Calculated properties

## Li3Al in I4/mmm
GGA-PBEsol results
formation energy per atom: -0.10 eV per atom

## AlWO4 (aluminum tungsten oxide) in C2/m
r2SCAN+D4 results
formation energy per atom: -2.75 eV per atom

## RaVS3 (radium vanadium sulfide) in P63/mmc
r²SCAN results
formation energy per atom: -1.61 eV per atom

## WOBr2 in C2/m
optB86b-vdW results
formation energy per atom: -1.10 eV per atom
measured: WOBr2 (phase not stated): formation enthalpy = -557.3 kJ/mol (single crystal)

## Sr2TaSbO6 in P21/c
r²SCAN results
formation energy per atom: -2.73 eV per atom

## intermetallic La6CdIn in R32
r²SCAN results
formation energy per atom: -0.27 eV per atom

## Li4Pt3AuH4 in P4/mmm
vdW-DF-cx results
formation energy per atom: -0.39 eV per atom

## CaAl2Se4 (calcium aluminum selenide) in Fddd
r²SCAN results
formation energy per atom: -1.41 eV per atom

## intermetallic Yb2InSn2 in Cmmm
r²SCAN results
formation energy per atom: -0.61 eV per atom

## Ta2O3BrCl3 in Cm
r2SCAN+D4 results
formation energy per atom: -2.27 eV per atom

## TeCl4 (tellurium tetrachloride) in Fdd2
r2SCAN+rVV10 results
formation energy per atom: -0.79 eV per atom
measured: TeCl4 (C2/c): formation enthalpy = -0.6712 eV/atom (298.15 K)

## MgB4 (magnesium tetraboride) in Pnma
r²SCAN results
formation energy per atom: -0.17 eV per atom
measured: formation enthalpy = -73.67 kJ/mol (calorimetry)

## scheelite-type BaWO4 in I41/a
HSE06 results
formation energy per atom: -2.69 eV per atom
measured: formation enthalpy = -1703 kJ/mol (298 K)

## PaSe (protactinium selenide) in Fm-3m, nonmagnetic calculation
r²SCAN results
formation energy per atom: -1.30 eV per atom

## Hf2BeSi (hafnium beryllium silicide) in Amm2
GGA-PBEsol results
formation energy per atom: -0.63 eV per atom

## CaIn2Te (calcium indium telluride) in P4/mmm
r2SCAN+rVV10 results
formation energy per atom: -0.87 eV per atom

## RhIrBiSb (rhodium iridium bismuth antimonide) in P3m1
GGA-PBEsol results
formation energy per atom: -0.15 eV per atom

## BSeBr in Cc
r2SCAN+D4 results
formation energy per atom: -0.31 eV per atom

## MgZr2N3 in C2/c
r²SCAN results
formation energy per atom: -1.72 eV per atom

## ReSeS (rhenium sulfide selenide) in F-43m
r²SCAN results
formation energy per atom: -0.57 eV per atom

## intermetallic BaHg2Tl6 in P-31m, nonmagnetic calculation
r2SCAN+rVV10 results
formation energy per atom: -0.17 eV per atom

## Y2NiTe6 (yttrium nickel telluride) in Amm2
GGA-PBEsol results
formation energy per atom: -0.84 eV per atom

## KTl2F3 (potassium thallium fluoride) in I4/mmm
r2SCAN+rVV10 results
formation energy per atom: -2.21 eV per atom

## KBe2Br3Cl2 in Cm
r2SCAN+rVV10 results
formation energy per atom: -1.56 eV per atom